Computed values

SrSn3O4 [Cm], on the lattice of BaSn3O4 by HSE06@PBE → computed band-gap energy 1.3 eV
Pt₅S₄ [P2₁/c] by optB88-vdW → computed band-gap energy 0.0 eV
Sr₂HfPbO₆ [P4/mmm] by GGA-PBEsol → mean atomic volume 14 Å^3/atom
ordered In₀.₅Al₀.₅Sb [P3m1], biaxial ε_∥ = -1.5%, (0001) plane by DFT-LDA → average electron effective mass 0.03 m_0
CsCl-type InTe by PBE+D3 (remark: doubtful) → mean density of states in a window of roughly ±0.2 eV centred on E_F 0.584 states/eV per atom, average band velocity magnitude at E_F 7.789 10⁵ m/s
LaYLu₂O₆ [R32] by HSE06@PBE → computed band-gap energy 5.9 eV
ScSbSe₂Te, two-dimensional crystal, isotropic in-plane strain of +0.5% by RPBE (remark: doubtful) → E_vac − E_VBM 6.0 eV
TaAs [Fm3̄m] by GGA-PBE → B_0 156 GPa
YScGaN3 [P3m1], +1.5% biaxial strain in the (0001) plane, other dimensions held by GGA-PBE → harmonic average of the effective mass of holes over crystal directions 0.585 m_0, E(ε) − E(0) 7.139 meV/atom, average in-plane stress (σ_xx + σ_yy)/2 (tensile > 0) 6.325 GPa
CrFeBr₆, two-dimensional crystal, isotropic in-plane strain of +0.8% by revPBE (remark: not the ground state) → largest on-site spin moment 3.804 Bohr magnetons
Hf₅CN₄ [R3̄m], biaxial ε_∥ = -1.2%, (0001) plane by WC → mean density of states in a window of roughly ±0.2 eV centred on E_F 0.288 states/eV per atom
Ag₄PdAuSn₂ [Pm] by GGA-PBE (remark: doubtful: it includes the strain energy of another functional's geometry) → ΔH_f -0.1 eV/atom
NaMgAs [P6₃/mmc] by HSE06@PBE → computed band-gap energy 1.1 eV
CaCdSi2O6 [C2/c], on the lattice of CaZnSi2O6 by PBE0@PBE → computed minimum direct energy gap 6.905 eV
NaAlSiO₄ [P6₃] by GGA-PBE → mean atomic volume 14 Å^3/atom [expt.: NaAlSiO4 (P32): volume 13.44 Å³/atom (300 K, diffraction)]
Mo2Se3S, sheet by GFN1-xTB (tight binding) → lowest zone-center optical phonon frequency (negative if imaginary) 92.14 cm⁻¹